Simulation summary

SrMg2Al2N4 in Cm, 300 K | r2SCAN | κ_lat: 13 W/(m K) | κL (isotopically pure): 13 W/(m K) | lattice thermal conductivity including grain-boundary scattering (100 nm grains): 8.1 W/(m K) | phonon thermal diffusivity: 5.5 mm²/s | CV per unit volume: 2.39 MJ/(m³ K) | heat-capacity-weighted relative anharmonic linewidth (% of phonon frequency): 0.90
Ba2CaGa2P4 in C2/m, at 600 K | r²SCAN+rVV10 | κ_lat: 1.5 W/(m K) | κL (isotopically pure): 1.5 W/(m K) | lattice thermal conductivity including grain-boundary scattering (100 nm grains): 1.2 W/(m K) | phonon thermal diffusivity: 0.91 mm²/s | CV per unit volume: 1.64 MJ/(m³ K) | heat-capacity-weighted relative anharmonic linewidth (% of phonon frequency): 3.9
monazite PrPO4, 300 K | r2SCAN | lattice contribution to the thermal conductivity parallel to a: 4.5 W/(m K) | b-axis lattice thermal conductivity: 3.6 W/(m K) | lattice part of the thermal conductivity along c: 4.0 W/(m K); vs observed: thermal conductivity 3.4 W/(m K) (polycrystal, 323 K)
Li4GeO4 in Cmcm, 300 K | r2SCAN | κ_lat: 10 W/(m K) | κL (isotopically pure): 11 W/(m K) | lattice thermal conductivity including grain-boundary scattering (100 nm grains): 7.0 W/(m K) | phonon thermal diffusivity: 3.4 mm²/s | CV per unit volume: 3.05 MJ/(m³ K) | heat-capacity-weighted relative anharmonic linewidth (% of phonon frequency): 2.0
BaCa5Te6 in C2/m, at 300 K | r²SCAN+rVV10 | lattice contribution to the thermal conductivity parallel to a: 4.5 W/(m K) | b-axis lattice thermal conductivity: 4.0 W/(m K) | lattice part of the thermal conductivity along c: 4.7 W/(m K)
CaMnGeO4 in Pnma, at 600 K | r²SCAN+U | lattice contribution to the thermal conductivity parallel to a: 2.1 W/(m K) | b-axis lattice thermal conductivity: 3.0 W/(m K) | lattice part of the thermal conductivity along c: 3.3 W/(m K)
KHoW2O8 in C2/c, at 300 K | r2SCAN | κ_lat: 2.6 W/(m K) | κL (isotopically pure): 2.6 W/(m K) | lattice thermal conductivity including grain-boundary scattering (100 nm grains): 2.1 W/(m K) | phonon thermal diffusivity: 1.1 mm²/s | CV per unit volume: 2.40 MJ/(m³ K) | heat-capacity-weighted relative anharmonic linewidth (% of phonon frequency): 2.0
SrSnSi3O9 in P-6c2, 300 K | r2SCAN | lattice contribution to the thermal conductivity parallel to a: 3.2 W/(m K) | b-axis lattice thermal conductivity: 3.2 W/(m K) | lattice part of the thermal conductivity along c: 4.9 W/(m K)
CdGa4As4S in R3m, 600 K | r2SCAN | κ_lat: 6.9 W/(m K) | κL (isotopically pure): 7.0 W/(m K) | lattice thermal conductivity including grain-boundary scattering (100 nm grains): 4.3 W/(m K) | phonon thermal diffusivity: 3.9 mm²/s | CV per unit volume: 1.75 MJ/(m³ K) | heat-capacity-weighted relative anharmonic linewidth (% of phonon frequency): 1.7
Cs2S in Pnma, at 300 K | r²SCAN+rVV10 | lattice contribution to the thermal conductivity parallel to a: 0.45 W/(m K) | b-axis lattice thermal conductivity: 0.54 W/(m K) | lattice part of the thermal conductivity along c: 0.56 W/(m K)
Gd2Si2O7 in P21/c, at 300 K | r2SCAN | κ_lat: 4.4 W/(m K) | κL (isotopically pure): 4.5 W/(m K) | lattice thermal conductivity including grain-boundary scattering (100 nm grains): 3.1 W/(m K) | phonon thermal diffusivity: 2.0 mm²/s | CV per unit volume: 2.17 MJ/(m³ K) | heat-capacity-weighted relative anharmonic linewidth (% of phonon frequency): 2.2
Ba2SeF2 in I4/mmm, at 300 K | r²SCAN+rVV10 | κ_lat: 4.1 W/(m K) | κL (isotopically pure): 4.2 W/(m K) | lattice thermal conductivity including grain-boundary scattering (100 nm grains): 3.0 W/(m K) | phonon thermal diffusivity: 2.5 mm²/s | CV per unit volume: 1.63 MJ/(m³ K) | heat-capacity-weighted relative anharmonic linewidth (% of phonon frequency): 1.9
Cd3BeO4 in Pmn2_1, 600 K | r2SCAN | lattice contribution to the thermal conductivity parallel to a: 2.4 W/(m K) | b-axis lattice thermal conductivity: 1.9 W/(m K) | lattice part of the thermal conductivity along c: 2.8 W/(m K)
Cu2ZnGeSe2S2 in Fmm2, 300 K | r2SCAN | lattice contribution to the thermal conductivity parallel to a: 6.3 W/(m K) | b-axis lattice thermal conductivity: 7.2 W/(m K) | lattice part of the thermal conductivity along c: 6.0 W/(m K)
Gd2O2Se in P-3m1, 300 K | r2SCAN | κ_lat: 13 W/(m K) | κL (isotopically pure): 14 W/(m K) | lattice thermal conductivity including grain-boundary scattering (100 nm grains): 8.1 W/(m K) | phonon thermal diffusivity: 6.4 mm²/s | CV per unit volume: 2.01 MJ/(m³ K) | heat-capacity-weighted relative anharmonic linewidth (% of phonon frequency): 1.2
Mg7SiN6 in Ibam, at 600 K | r2SCAN | κ_lat: 4.3 W/(m K) | κL (isotopically pure): 4.4 W/(m K) | lattice thermal conductivity including grain-boundary scattering (100 nm grains): 3.6 W/(m K) | phonon thermal diffusivity: 1.3 mm²/s | CV per unit volume: 3.33 MJ/(m³ K) | heat-capacity-weighted relative anharmonic linewidth (% of phonon frequency): 4.2
CuAl5Se8 in C2, 300 K | r2SCAN | lattice contribution to the thermal conductivity parallel to a: 5.8 W/(m K) | b-axis lattice thermal conductivity: 6.6 W/(m K) | lattice part of the thermal conductivity along c: 6.0 W/(m K)
Lu6WO12 in R-3, 300 K | r2SCAN | lattice contribution to the thermal conductivity parallel to a: 3.6 W/(m K) | b-axis lattice thermal conductivity: 3.6 W/(m K) | lattice part of the thermal conductivity along c: 4.8 W/(m K)
ordered Ga1.75Al0.25O3 in P-1, 300 K | r2SCAN | lattice contribution to the thermal conductivity parallel to a: 12 W/(m K) | b-axis lattice thermal conductivity: 13 W/(m K) | lattice part of the thermal conductivity along c: 14 W/(m K)
ZnSnGe2O6 in C2/c, 300 K | r2SCAN | κ_lat: 1.2 W/(m K) | κL (isotopically pure): 1.2 W/(m K) | lattice thermal conductivity including grain-boundary scattering (100 nm grains): 1.2 W/(m K) | phonon thermal diffusivity: 0.58 mm²/s | CV per unit volume: 2.16 MJ/(m³ K) | heat-capacity-weighted relative anharmonic linewidth (% of phonon frequency): 6.9
Hg3BeTe4 in I-42m, 300 K | r²SCAN+rVV10 | lattice contribution to the thermal conductivity parallel to a: 0.69 W/(m K) | b-axis lattice thermal conductivity: 0.69 W/(m K) | lattice part of the thermal conductivity along c: 0.60 W/(m K)
ScVSbO6 in C2/c, 300 K | r²SCAN+U | κ_lat: 6.2 W/(m K) | κL (isotopically pure): 6.3 W/(m K) | lattice thermal conductivity including grain-boundary scattering (100 nm grains): 4.3 W/(m K) | phonon thermal diffusivity: 2.3 mm²/s | CV per unit volume: 2.71 MJ/(m³ K) | heat-capacity-weighted relative anharmonic linewidth (% of phonon frequency): 2.1
RhSn2 in I4/mcm, 600 K | r2SCAN (remark: metallic, and in good metals electrons carry most of the heat; by r2SCAN, their part is 39 W/(m K) at 300 K; the lattice part leaves out scattering by electrons, so may be too high) | lattice contribution to the thermal conductivity parallel to a: 1.1 W/(m K) | b-axis lattice thermal conductivity: 1.1 W/(m K) | lattice part of the thermal conductivity along c: 1.4 W/(m K)
PbFCl-type ZrOS, 600 K | r2SCAN | lattice contribution to the thermal conductivity parallel to a: 9.7 W/(m K) | b-axis lattice thermal conductivity: 9.7 W/(m K) | lattice part of the thermal conductivity along c: 5.0 W/(m K)
Cs2Ge2S5 in C2/c, 300 K | r²SCAN+rVV10 | κ_lat: 0.37 W/(m K) | κL (isotopically pure): 0.37 W/(m K) | lattice thermal conductivity including grain-boundary scattering (100 nm grains): 0.32 W/(m K) | phonon thermal diffusivity: 0.30 mm²/s | CV per unit volume: 1.21 MJ/(m³ K) | heat-capacity-weighted relative anharmonic linewidth (% of phonon frequency): 3.4
ZnSeF in C2, 300 K | r2SCAN | κ_lat: 2.2 W/(m K) | κL (isotopically pure): 2.2 W/(m K) | lattice thermal conductivity including grain-boundary scattering (100 nm grains): 1.5 W/(m K) | phonon thermal diffusivity: 1.2 mm²/s | CV per unit volume: 1.79 MJ/(m³ K) | heat-capacity-weighted relative anharmonic linewidth (% of phonon frequency): 4.1
Ba2WO3F4 in Cc, 300 K | r2SCAN | κ_lat: 1.3 W/(m K) | κL (isotopically pure): 1.3 W/(m K) | lattice thermal conductivity including grain-boundary scattering (100 nm grains): 1.2 W/(m K) | phonon thermal diffusivity: 0.59 mm²/s | CV per unit volume: 2.21 MJ/(m³ K) | heat-capacity-weighted relative anharmonic linewidth (% of phonon frequency): 4.5
SrCa2Bi2 in P-3m1, 300 K | r²SCAN+rVV10 | lattice contribution to the thermal conductivity parallel to a: 2.5 W/(m K) | b-axis lattice thermal conductivity: 2.5 W/(m K) | lattice part of the thermal conductivity along c: 2.7 W/(m K)
Mg2CdO3 in Cc, 600 K | r2SCAN | κ_lat: 7.3 W/(m K) | κL (isotopically pure): 7.4 W/(m K) | lattice thermal conductivity including grain-boundary scattering (100 nm grains): 4.8 W/(m K) | phonon thermal diffusivity: 2.5 mm²/s | CV per unit volume: 2.93 MJ/(m³ K) | heat-capacity-weighted relative anharmonic linewidth (% of phonon frequency): 1.9
ordered Rb0.5Na0.5PbAs in P3m1, 300 K | r²SCAN+rVV10 | κ_lat: 1.4 W/(m K) | κL (isotopically pure): 1.4 W/(m K) | lattice thermal conductivity including grain-boundary scattering (100 nm grains): 1.0 W/(m K) | phonon thermal diffusivity: 1.1 mm²/s | CV per unit volume: 1.29 MJ/(m³ K) | heat-capacity-weighted relative anharmonic linewidth (% of phonon frequency): 3.5
Sr2Mn3Sb2O2 in I4/mmm, 300 K | r2SCAN (remark: metallic, and in good metals electrons carry most of the heat; the lattice part leaves out scattering by electrons, so may be too high) | lattice contribution to the thermal conductivity parallel to a: 3.7 W/(m K) | b-axis lattice thermal conductivity: 3.7 W/(m K) | lattice part of the thermal conductivity along c: 1.9 W/(m K)
BiCdS2Cl in Pnma, at 300 K | r2SCAN | κ_lat: 1.1 W/(m K) | κL (isotopically pure): 1.1 W/(m K) | lattice thermal conductivity including grain-boundary scattering (100 nm grains): 0.92 W/(m K) | phonon thermal diffusivity: 0.70 mm²/s | CV per unit volume: 1.62 MJ/(m³ K) | heat-capacity-weighted relative anharmonic linewidth (% of phonon frequency): 5.1